Compound; Space group; Case; Theory; Remark; Result; expt.
ordered Ge0.5Si0.5O2; Cmmm, no. 65; +2% uniaxial strain along [010]; GGA-PBE; -; "lowest zone-centre optic mode frequency (negative when imaginary) 183.5 cm⁻¹; mean electronic dielectric constant ε_∞ 3.985"; -
willemite-II trisilicon tetranitride; -; -; PET-OMAD-S+D3(BJ) (machine-learned potential); -; heat of formation -1.27 eV per atom; Si3N4 (β, P63): formation enthalpy = -827.8 kJ/mol
Na6Sn2Zn; C2/m, no. 12; -; DFT-LDA; -; mean density of states in a window of roughly ±0.2 eV centred on E_F 0.105 states/eV per atom; -
CdLi3; Fm-3m, no. 225; -1.5% uniaxial strain along [111]; DFT-LDA; -; "strain energy per atom 0.621 meV atom⁻¹; stress along the uniaxial loading direction (positive for tension) -0.924 GPa"; -
MgZnO2; P3m1; P3m1 order with 33% unlike pairs; HSE; -; computed band gap 3.40 eV; Mg0.5Zn0.5O (alloy): band gap = 4.5 eV (film, metastable solid solution)
Co10NiPd5; Pm, no. 6; +2% uniaxial strain along [001]; GGA-PBEsol; -; "a-axis length 4.419 Å; b lattice parameter 5.166 Å; c lattice constant 8.409 Å; density ρ 10.21 g cm⁻³; mean nearest-neighbour distance 2.456 Å; shortest Pd–neighbor distance in the first coordination shell 2.519 Å"; -
Sc2AlGaO6; R3; -; GGA-PBEsol; doubtful; harmonic mean of the directional hole effective masses 1.249 m_e; -
WC-type niobium(III) nitride; -; at 12 GPa; r²SCAN; -; average volume per atom 10.5 Å^3/atom; NbN (P-6m2) at ambient pressure: volume = 10.44 Å³/atom (diffraction)
L12 Au3Fe; -; -; PET-OMat-S (machine-learned potential); "not the ground state; without LO-TO splitting"; ω_max(Γ) 147 cm⁻¹; -
AuPb2; I4/mcm, no. 140; -; GGA-PBEsol; -; average volume per atom 25.4 Å^3/atom; volume = 25.13 Å³/atom (diffraction)
orthorhombic nickel monogermanide; Pnma, no. 62; +4.5% shear strain between [001] and [100]; SevenNet-0 (machine-learned potential); -; "strain energy per atom 4.830 meV atom⁻¹; shear component of the stress tensor 2.526 GPa"; -
ordered BiSbSe0.5Te2.5; Cm, no. 8; -; PET-MAD-S 1.6+D3(BJ) (machine-learned potential); -; bulk modulus 29 GPa; -